{"formula": "O6 Pb2 Sn1 Ti1", "sg": "P4/mmm", "xc": "PBE", "remark": "doubtful", "effective mass of electrons [m_e]": 0.73}
{"formula": "Hg1 K2 O2", "sg": "I4/mmm", "xc": "HSE06@PBE", "computed minimum direct energy gap [eV]": 3.872}
{"formula": "Nb1 P2 Ta1", "sg": "P-6m2", "case": "at 16 GPa", "xc": "r2SCAN", "volumetric strain [%]": -6.826}
{"formula": "Li1 Rb2 S4 V1", "sg": "Fddd", "xc": "PBE", "direction-averaged hole mass mh (harmonic mean) [m_e]": 2.086}
{"formula": "Ru2PtPd2Ni3", "sg": "Pmm2", "xc": "PET-OMat-S (machine-learned potential)", "remark": "without LO-TO splitting", "highest-frequency Γ mode without LO–TO splitting [cm-1]": 226}
{"formula": "Ge2 Si1", "sg": "Pm", "xc": "r2SCAN", "lattice parameter along the a axis [Å]": 5.575, "length of lattice vector b [Å]": 3.955, "unit-cell parameter c [Å]": 11.86, "density ρ [g/cc]": 4.404, "average nearest-neighbor distance [Å]": 2.400, "β angle of the conventional unit cell [degrees]": 90.01}
{"formula": "indium oxide (In2O3)", "sg": "C2/m", "xc": "PET-MAD-S 1.6+D3(BJ) (machine-learned potential)", "average volume per atom [A^3/atom]": 13.1, "measured": "In2O3 (R-3c): volume 12.61 Å³/atom (diffraction)"}
{"formula": "Co4 Fe3 Pt1", "sg": "Cmmm", "case": "+2.4% uniaxial strain along [001]", "xc": "AM05", "total magnetic moment per atom [μ_B/atom]": 1.90}
{"formula": "NaH2AlCO5", "sg": "Imma", "case": "+1% uniaxial strain along [001]", "xc": "PBEsol", "remark": "doubtful", "direction-averaged hole mass mh (harmonic mean) [m_e]": 5.001}
{"formula": "Hf1 Ni1 O3", "sg": "R3c", "xc": "PBEsol", "computed minimum direct energy gap [eV]": 1.250}
{"formula": "cubic CsPbBr3", "sg": "Pm-3m", "xc": "PBEsol", "lattice parameter along the a axis [Å]": 5.863, "density ρ [g/cc]": 4.778, "average nearest-neighbor distance [Å]": 3.174, "minimum distance from Pb to its nearest neighbors [Å]": 2.931, "longest Pb bond length in the first coordination shell [Å]": 2.931, "measured": "a = 5.874 Å (cubic perovskite); CsPbBr3 (orthorhombic, Pnma): density 4.87 g/cm³ (300 K)"}
{"formula": "Co1 Ni1 Ru1 Ti1", "sg": "F-43m", "xc": "LDA", "total magnetic moment per atom [μ_B/atom]": 0.63}
{"formula": "Ag1 Al1", "sg": "C2/m", "case": "-1% biaxial strain in the (100) plane", "xc": "PBE", "D(E) averaged from about 0.2 eV below to about 0.2 eV above EF [states/eV per atom]": 0.358, "mean Fermi velocity ⟨vF⟩ [10⁵ m/s]": 9.370, "strain energy [meV/atom]": 0.877, "mean biaxial stress (tension positive) [GPa]": -0.903}
{"formula": "cubic strontium fluoride", "case": "-2.25% biaxial strain in the (001) plane", "xc": "PBEsol", "computed minimum direct energy gap [eV]": 6.995}
{"formula": "Mo1 S3 Se1 W1", "case": "isolated sheet, -0.8% uniaxial strain in its plane, at right angles to a shortest lattice vector", "xc": "Stillinger-Weber (force field)", "strain energy [meV/atom]": 0.631, "uniaxial stress (tension positive) [N/m]": -0.875}
{"formula": "N5 Sc4 Y1", "sg": "C2/m", "xc": "rev-vdW-DF2", "remark": "doubtful: it includes the strain energy of another functional's geometry", "E_form [eV per atom]": -2.06}